First-principles data

1. (111)-oriented Cu$_{3}$Sn surface (space group Pm$\bar{3}$m), 6.6 Å thick film: DFT-r2SCAN (remark: doubtful) workfunction 4.59 eV
2. LaZn4 (space group Cmcm): DFT-r2SCAN unit-cell edge length a 6.299 angstrom, length of lattice vector b 10.22 angstrom, length of lattice vector c 6.006 angstrom [lab value: a = 6.34, b = 10.312, c = 6.122 Å (296 K, diffraction, on the paper's own axes)]
3. ScO (space group R-3m), (11-20) surface, 8.2 Å film: r²SCAN+D3(BJ)-ATM E$_{surf}$ 1.39 J/m^2
4. AgAlSTe (space group Cc): DFT-PBEsol (remark: doubtful) ε(0) 10.0